Computed values

| compound | space group | system | method | remark | theoretical E_gap [eV] | experiment |
|---|---|---|---|---|---|---|
| Be2BiI(11-20) | No. 156 | 8.2 Å film | HSE06+D3(BJ) | doubtful: the cells may differ in a second way, such as a distortion that only some of them made, so their differences needn't come from the stated change | 0.9 | - |
| hexagonal CaLi2(10-10) | - | 15.9 Å film | DFT-r2SCAN | - | 0.0 | - |
| beta-GaSe | - | atomically thin sheet, 1 layer | LDA (VWN) | - | 1.9 | GaSe (P63/mmc): band gap 2.3 eV (film, 3 layers, 77 K, scanning tunnelling spectroscopy) |
| Ni3Ga4(001) | No. 12 | 9.1 Å film | DFT-PBEsol | - | 0.0 | - |
| orthorhombic SrCuO2(001) | - | 6.0 Å film | WC | - | 0.0 | bulk SrCuO2 (Cmcm): band gap 1.42 eV (single crystal, 300 K, polarized absorption) |
| Cs2CaZnBr6 | No. 225 | - | SCAN | - | 3.3 | - |
| SiGe | Pmma | (100) surface, 15.8 Å film, hydrogen-capped | DFT-PBE | - | 0.8 | Si0.5Ge0.5 (alloy, amorphous): optical gap 1.43 eV (film, hydrogenated a-Si,Ge:H, about 50 at.% Ge, magnetron sputtered, Tauc plot) |
| MgCdZn2O4 | Amm2 | - | GW (G0W0@PBE) | - | 1.7 | - |
| TiSnSe4 | No. 12 | - | DFT-PBEsol | - | 0.0 | - |
| alpha-TiCl3 | R-3 | sheet, 2 layers | r2SCAN+D3(BJ) | doubtful | 0.6 | - |
| alpha-quartz GeO2 | P3221 | - | HSE06@PBE | - | 5.3 | band gap 6.6 eV (hexagonal, quartz type) |
| Ga2Te5 | I4/m | (100) surface, 7.9 Å film | DFT-r2SCAN | - | 1.5 | Ga2Te5 (I4/m): smallest direct gap 1.36 eV (film, optical absorption corrected for scattering) |